First-principles data

| Compound | Space group | System | Functional | Remark | Mean atomic volume [Å^3/atom] | measured |
|---|---|---|---|---|---|---|
| orthorhombic Al3TiHf4 | Fmmm, No. 69 | under biaxial strain of +4.5% in the (001) plane | CHGNet 0.3.0 (machine-learned potential) | - | 19.9 | - |
| tetragonal AlIn4P4As | I-4m2, No. 119 | - | PBEsol | - | 24.8 | - |
| LaBiO4 | C2/c | -1% uniaxial strain along [010] | HSE06 | - | 14.6 | - |
| tetragonal SnAu2Sb | P4/mmm, No. 123 | -0.8% strain applied along the [110] axis | MS-PBEl | - | 22.6 | - |
| trigonal BiInAu2Pd | P3m1, No. 156 | - | HISS | - | 24.5 | - |
| rhombohedral Ga2In5PSb6 | R3m, No. 160 | under biaxial strain of -2% in the (0001) plane | r2SCAN | - | 31.1 | - |
| cubic PtRhMo4 | F-43m, No. 216 | - | r2SCAN | - | 15.7 | - |
| triclinic C8H12N4 | P-1, No. 2 | - | PET-OMat-S+D3(BJ) (machine-learned potential) | - | 9.3 | volume 9.86 Å³/atom (183 K, diffraction) |
| fcc W | - | - | LDA | - | 15.6 | W (Im-3m): volume 15.85 Å³/atom (diffraction) |
| triclinic Ga4Cu2S6IBr | P1, No. 1 | - | PBEsol | - | 21.8 | - |
| monoclinic HgAgLiSiSe4 | Pc, No. 7 | - | SevenNet-l3i5 (machine-learned potential) | - | 26.0 | - |
| tetragonal Pb4GeS5 | I4, No. 79 | - | PBEsol | - | 24.6 | - |
| triclinic CdCu2GeSe2Te2 | P1, No. 1 | - | PET-MAD-S 1.6 (machine-learned potential) | - | 25.8 | - |
| trigonal SbS | P-3m1, No. 164 | - | r2SCAN+D3(BJ) | - | 25.5 | - |
| UPt2 | Cmcm | - | HSE06 | doubtful | 19.7 | volume 18.61 Å³/atom (diffraction) |
| Ag2AuIn4 | C2/m | - | vdW-DF3-opt1 | - | 22.8 | - |
| triclinic Sn2Te3 | P1, No. 1 | under biaxial strain of -0.5% in the (001) plane | PET-OMat-S (machine-learned potential) | - | 33.9 | - |
| orthorhombic In2BSbAs2 | Imm2, No. 44 | +1% strain applied along the [100] axis | PBEsol | - | 24.7 | - |
| orthorhombic Sn4SSeTe2 | Cmmm, No. 65 | at 1 GPa | PBEsol | - | 27.6 | - |
| orthorhombic Pt6GeSi2 | Fmmm, No. 69 | under biaxial strain of -0.8% in the (001) plane | PBEsol | - | 15.6 | - |
| trigonal Ni2CoNb3Si3 | P3m1, No. 156 | - | SG4 | - | 14.9 | - |
| CaMgSb2 | I4/mmm | - | SG4 | - | 26.4 | - |
| AlInB8P6Sb4 | Pm | -2% uniaxial strain along [010] | PET-OMat-S (machine-learned potential) | - | 16.3 | - |
| monoclinic C3H9Br2IS | C2/c, No. 15 | at 2 GPa | r2SCAN+SOC | - | 13.2 | C3H9Br2IS (C2/c) at ambient pressure: volume 15.46 Å³/atom (293 K, diffraction) |